Simulation summary

Bi6Cu3S10I in Pnma by r2SCAN, corrected for spin-orbit coupling => formation energy -0.3 eV/atom
LiNb3O8 in P21/c by r2SCAN0 => formation energy -2.9 eV/atom
Li2In2SiSe6 in Cc by optB86b-vdW => formation energy -0.7 eV/atom
melilite-type Sr2CdGe2OS6 by HSE06 => formation energy -1.3 eV/atom
B2 LaMg in Pm-3m by r2SCAN+D3 => formation energy -0.1 eV/atom; vs experiment: formation enthalpy -24.3 kJ/mol (β-brass type, 292 K)
hexagonal Mn3Ge by r2SCAN+D4 => formation energy -0.1 eV/atom
titanium(IV) chloride (TiCl4) in P2_1/c by PBE+D3 => formation energy -1.7 eV/atom
CsCl-type ErAu by HSE06+D3 => formation energy -0.9 eV/atom
tin tetrafluoride (SnF4) in I4/mmm by BEEF-vdW, with its ensemble's spread => formation energy -2.5 eV/atom; vs experiment: formation enthalpy -1188 kJ/mol (298.15 K)
ottemannite tin sesquisulfide in Pnma by BEEF-vdW, with its ensemble's spread => formation energy -0.4 eV/atom; vs experiment: formation enthalpy -263.59 kJ/mol (298 K)
red bronze KMo3O9 in C2/m by revPBE+D3 => formation energy -1.9 eV/atom
NbMn2 Laves phase by AM05 => formation energy -0.2 eV/atom; vs experiment: formation enthalpy -45.04 kJ/mol (C14 Laves, MgZn2-type, 298 K, drop isoperibolic calorimetry in Ni bath)
L21 Co2MnSi by AM05 => formation energy -0.5 eV/atom; vs experiment: formation enthalpy -169 kJ/mol (at 298 K, by direct synthesis calorimetry)
rock-salt potassium hydride by PBE => formation energy -0.2 eV/atom; vs experiment: formation enthalpy -57.9 kJ/mol (NaCl type, 298 K)
Y-123 (Ba2YCu3O7) in Pmmm by vdW-DF2 => formation energy -2.1 eV/atom; vs experiment: formation enthalpy -2660 kJ/mol, or -2.12 eV/atom (solution calorimetry)
CaC2-type barium acetylide by BLYP => formation energy -0.1 eV/atom; vs experiment: formation enthalpy -17.7 kcal/mol (298 K)
L12 TaRh3 by r2SCAN => formation energy -0.6 eV/atom
calcite-type zinc carbonate by revTPSS => formation energy -1.4 eV/atom; vs experiment: formation enthalpy -812.78 kJ/mol (298.15 K)
RbTiO(PO4) in Pna21 by LDA => formation energy -2.9 eV/atom
CuCrO2 in R-3m by LDA => formation energy -1.6 eV/atom; vs experiment: formation enthalpy -670.8 kJ/mol (delafossite 3R, powder, 298 K, third-law analysis of literature emf data with measured heat capacity)
SrBi2Nb2O9 in Cmc21 by r2SCAN+rVV10 => formation energy -2.6 eV/atom
KSbSe2 in P-1 by r2SCAN+D4 => formation energy -0.8 eV/atom
L12 ScPt3 in Pm-3m by r2SCAN+rVV10, corrected for spin-orbit coupling => formation energy -1.1 eV/atom; vs experiment: formation enthalpy -380 kJ/mol
Heusler Mn2VGa by r2SCAN => formation energy -0.3 eV/atom
CaFeSi2O6 in C2/c by BEEF-vdW => formation energy -2.5 eV/atom; vs experiment: formation enthalpy -2838 kJ/mol, or -2.9413 eV/atom (hedenbergite, 298 K)
brannerite-type magnesium metavanadate by PBE (remark: it relaxed far from the starting structure) => formation energy -2.5 eV/atom; vs experiment: formation enthalpy -2200.5 kJ/mol (298 K)
K2EuSiSe5 in P21/c by r2SCAN+D4 => formation energy -1.3 eV/atom
RbInS2 in C2/c by r2SCAN => formation energy -1.2 eV/atom
diindium tritelluride (In2Te3) in Imm2 by LAK => formation energy -0.5 eV/atom; vs experiment: In2Te3 (F-43m): formation enthalpy -192 kJ/mol
skutterudite CeRu4P12 by r2SCAN => formation energy -0.8 eV/atom
disodium octaborate (Na2B8O13) in P2_1/c by r2SCAN0 => formation energy -2.6 eV/atom; vs experiment: formation enthalpy -5902.8 kJ/mol (298 K)
β-lithium aluminide by SCAN => formation energy -0.2 eV/atom; vs experiment: formation enthalpy -13 kcal/mol (298 K)